Within r²SCAN+rVV10, BaLu2S4 in Pnma, orthorhombic is found to have a volume per atom of 24.4 A^3/atom. Experimentally, it has a volume of 24.44 Å³/atom (293 K, diffraction).

Within r²SCAN, Nb2SiC in P63/mmc is found to have a volume per atom of 13.9 A^3/atom.